Computed values

At the r2SCAN level, 10H-SZn (+0.75% shear, axes [11-20] and [1-100]) shows an electron effective mass of 0.20 m_0. Experimentally, unstrained SZn (phase not stated) has an electron mass of 0.28 m_e (at Γ).

At the r2SCAN+rVV10 level, orthorhombic Ga2HfNi (Cmcm) (remark: doubtful: it includes the strain energy of another functional's geometry) shows a ΔHf of -0.6 eV per atom.

According to optB88-vdW, rhombohedral B7P4Sb3 (R3m) has a cell volume per atom of 15 Å³/atom.

According to r2SCAN, monoclinic AlLuO8Ta2 (P2) has a median optical transition energy of 9.149 eV.

According to rev-vdW-DF2, trigonal ordered Ga0.5Al0.5Te0.125Se0.875 (P3m1) has a calculated electronic band gap of 0.7 eV.

According to rVV10, CsCl-type NpAs (Pm-3m) has a cell volume per atom of 22 Å³/atom. As measured, NpAs (Fm-3m) has a volume of 24.67 Å³/atom (diffraction).

At the rev-vdW-DF2 level, orthorhombic BrCN (Pmmn) shows a calculated smallest valence-to-conduction band gap at the same k-point of 4.707 eV.

According to HSE06, triclinic ordered BaZnSe1.5S0.5 (P1) has a density ρ of 4.032 g/cm3, an average nearest-neighbour interatomic distance of 2.629 Å, a unit-cell parameter a of 8.974 Å, a b-axis lattice constant of 8.973 Å and a c-axis length of 8.970 Å.

At the SevenNet-0 (machine-learned potential) level, tetragonal Ga3PtRu2 (P4/mmm) shows a lowest optical phonon frequency at Γ (imaginary shown as negative) of 46.13 1/cm.

At the PBEsol level, MgLa4Ag2Zn (R-3m) (+0.5% uniaxial strain along [0001]) shows a cell volume per atom of 27 Å³/atom.

According to PBEsol, rhombohedral BaMgO6Sn2 (R3) has an electron effective mass of 0.28 m_0.

At the r2SCAN level, monoclinic Hg3SSnTe3 (Cm) shows an average distance from the Hg site to its 6 nearest neighbors of 3.084 Å.